Experiment gives unstrained Cs2TlCl5 (Pnma) a volume of 32.49 Å³/atom (diffraction). With r²SCAN0, we obtain for Cs₂TlCl₅ (I4mm, tetragonal) (+0.75% [110] uniaxial strain) a cell volume per atom of 36.8 Å3/atom. Calculations on Pt₅NiAg₄ (P4/mmm, tetragonal) with SCAN yield a cell volume per atom of 15.2 Å3/atom. Experiment gives Si (Fd-3m) a volume of 20.02 Å³/atom (diffraction). Calculations on hexagonal diamond Si (P63/mmc) with GGA-PBEsol yield a cell volume per atom of 20.0 Å3/atom. With PET-OMat-S (machine-learned potential), we obtain for YCoGeSi (Cmcm, orthorhombic) a cell volume per atom of 17.0 Å3/atom. With PET-OMAD-S (machine-learned potential), we obtain for Al₇Sb₅As₂ (R3m, rhombohedral) ((0001) plane strained biaxially by +2%) a cell volume per atom of 28.1 Å3/atom. With r²SCAN+SOC, we obtain for Pt2In (P63/mmc) (at 5 GPa) a cell volume per atom of 16.5 Å3/atom. With r2SCAN meta-GGA, we obtain for copper germanium telluride (Cu₂GeTe₃) (Immm, orthorhombic) a cell volume per atom of 22.1 Å3/atom. With r²SCAN+rVV10, we obtain for ZnBi2O4 (C2/m) (remark: doubtful: it relaxed to a cell whose proportions differ from the given one's by over 8%) a cell volume per atom of 14.5 Å3/atom. Calculations on MoNi9As2 (P4/mmm) with r2SCAN meta-GGA yield a cell volume per atom of 11.4 Å3/atom. Experimentally, KTaO3 (Pm-3m) has a volume of 12.69 Å³/atom (298 K, diffraction). Calculations on perovskite potassium tantalum oxide (initialized in Pm-3m symmetry) with SevenNet-0+D3(BJ) (machine-learned potential) yield a cell volume per atom of 12.9 Å3/atom. Calculations on La2FeO4 (Fmmm) with GGA-PBEsol (remark: doubtful: it relaxed to a cell whose proportions differ from the given one's by over 8%) yield a cell volume per atom of 13.0 Å3/atom. In experiments on NiSi (Pnma), the volume is 12.10 Å³/atom (diffraction). Calculations on nickel monosilicide (NiSi) (C2/c, monoclinic) with GGA-PBEsol yield a cell volume per atom of 11.2 Å3/atom. With GGA-PBEsol, we obtain for ordered Zr₀.₈Ti₀.₂Mg (P4/mmm, tetragonal) a cell volume per atom of 20.7 Å3/atom. With GGA-PBEsol, we obtain for CaAg₂S₄ (I4₁/a, tetragonal) a cell volume per atom of 20.5 Å3/atom. With HISS, we obtain for Pb₂SiC (R3m, rhombohedral) (at p = 1 GPa) a cell volume per atom of 21.0 Å3/atom. Experiment gives unstrained Fe (Im-3m) a volume of 11.78 Å³/atom (298 K, diffraction). With GGA-PBEsol, we obtain for bcc elemental iron (-1.6% [111] uniaxial strain) a cell volume per atom of 10.7 Å3/atom.